- AgAlSe2 (space group P3m1), uniaxial strain ε = +0.75% along [1-100]: CHGNet 0.3.0 (machine-learned potential) volume 22 Å^3/atom [experiment: unstrained AgAlSe2 (I-42d): volume 23.83 Å³/atom (diffraction)]
- ordered In0.25Ga0.75P0.25Sb0.75 (space group P3m1), uniaxial strain ε = -3% along [1-100]: PET-OMAD-S (machine-learned potential) (remark: without LO-TO splitting) highest Γ-point phonon frequency 306 cm^-1
- Al5AsN4 (space group I-4m2): PBEsol+SOC near-Fermi-level density of states (DOS, window half-width ≈ 0.2 eV) 0.119 states/eV per atom
- Cs3S2Se2Ta (space group Fmm2), (001)-plane biaxial strain: +2%, cell clamped out of plane: PBEsol wavenumber of the lowest-lying optical phonon at the Brillouin zone centre (negative if imaginary) 32.53 cm^-1